Calculated properties

r²SCAN+rVV10 gives In2TeSe (space group R3m) a computed min. direct gap of 0.326 eV. Measurements on Ga3AlN4 (alloy, P63mc) find a band gap of 3.95 eV (film, 106 nm, 300 K, spectroscopic ellipsometry). GW (G0W0@PBE) predicts that Ga3AlN4 (space group Pm) has a computed min. direct gap of 3.413 eV. PET-OMat-S (machine-learned potential) predicts that Co3Ni2Si10 (space group C2/m) has a frequency of the lowest Γ-point optical mode (negative values denote imaginary frequencies) of 64.58 cm⁻¹. PBE predicts that Mn2NiO3 (space group P-3m1) (remark: doubtful: the cells may differ in a second way, such as a distortion that only some of them made, so their differences needn't come from the stated change) has a magnetization M of 1.82 μB/atom. PBE predicts that MoGeC2 (space group P63mc) (P = 6 GPa) has a volume of 12.3 Å³/atom. rVV10 gives NaPdGa8 (space group C2/m) (remark: doubtful) a mean density of states in a window of roughly ±0.2 eV centred on EF of 0.301 states/eV per atom. r2SCAN predicts that GaAlPSb (space group R3m) (remark: doubtful: it includes the strain energy of another functional's geometry) has a heat of formation of -0.38 eV/atom. Experimentally, LaScO3 (Pnma) at ambient pressure has a band gap of 6.0 eV (onset of optical conductivity). SCAN gives lanthanum scandium oxide (space group P3m1) (P = 4.5 GPa) a computed min. direct gap of 4.316 eV. PBEsol predicts that TaMoN (space group I-4m2) (remark: doubtful) has a mean density of states in a window of roughly ±0.2 eV centred on EF of 0.292 states/eV per atom. PBEsol predicts that Mg6ZnSe7 (space group R-3m) has a computed energy gap of 0.99 eV. SevenNet-0 (machine-learned potential) predicts that Pb4SSe3 (space group R-3m) (+2% uniaxial strain along [11-20]) has a strain-induced change in total energy of 1.308 meV per atom and a uniaxial normal stress (compression negative) of 0.715 GPa. non-SCC DFTB (tight binding) predicts that 21R-carborundum (space group R3m) has a relative energy E_rel (reference: P63mc structure) of -1.47 meV per atom. PBEsol predicts that SrMg2N2 (space group P4mm) (uniaxial strain ∥ [100]: -1.5%, transverse dimensions constant) has an electron band mass of 0.23 m0. Experiment gives Rh (Fm-3m) a shear modulus of 147 GPa (fcc, 298 K, annealed), a Young's modulus of 386 GPa (fcc), a C11 of 412.6 GPa (single crystal, 300 K) and a C12 of 193.5 GPa (single crystal, 300 K). PBE predicts that elemental rhodium has a mean density of states in a window of roughly ±0.2 eV centred on EF of 1.367 states/eV per atom, an average Fermi velocity of 5.850 10⁵ m/s, a G_VRH of 154.3 GPa, a modulus of elasticity (Hill average) of 385.9 GPa, a second-order elastic constant C11 of 413.5 GPa and a second-order elastic constant C12 of 179.9 GPa. PBE+U predicts that GdFe4As2 (space group P42/mnm) has a heat of formation of -0.41 eV/atom. r2SCAN gives MgFeO2 (space group Pmmm) (biaxially strained by -0.5% in the (001) plane) a magnetization M of 0.00 μB/atom. MACE-MPA-0 (machine-learned potential) predicts that Ru3PtNi8 (space group C2/m) (remark: without LO-TO splitting) has a maximum zone-center phonon frequency (no LO-TO splitting) of 233 cm⁻¹. PBE+D3 predicts that ceria (ceric oxide) ([111] axis strained uniaxially by +1.5%) has a strain-induced change in total energy of 1.282 meV per atom and a uniaxial normal stress (compression negative) of 2.044 GPa. PET-OMAD-S (machine-learned potential) gives AgCu2Sn (space group Pm) ([001] axis strained uniaxially by +3.6%) a strain-induced change in total energy of 3.321 meV per atom and a uniaxial normal stress (compression negative) of 1.860 GPa. PBE gives WSiC2 (space group P3m1) (+2.25% biaxial strain in the (0001) plane) a frequency of the lowest Γ-point optical mode (negative values denote imaginary frequencies) of 157.7 cm⁻¹. LDA predicts that a sheet of TaTe2 (+1.5% biaxial strain in its plane) has a computed energy gap of 0.00 eV. PBEsol gives γ-titanium monoaluminide (space group P4/mmm) ([100] axis strained uniaxially by -1%) a volume of 15.7 Å³/atom. PBE+U gives SrTmMnO4 (space group Pbcn) a heat of formation of -2.98 eV/atom. Experiment gives Li2MgMn3O8 (P4332) a net moment of 0.643 μB/atom (roughly, at 1.8 K, by magnetisation measurements, on a polycrystal). PBE gives Li2MgMn3O8 (space group R-3m) (-0.8% biaxial strain in the (0001) plane) a magnetization M of 0.64 μB/atom.